DFT results

With DFT-LDA, we obtain for antimony trisulfide [C2/m] a V/N of 22.9 Å³/atom. When Sb2S3 (Pnma) is measured, the volume is 24.33 Å³/atom (225 K, diffraction).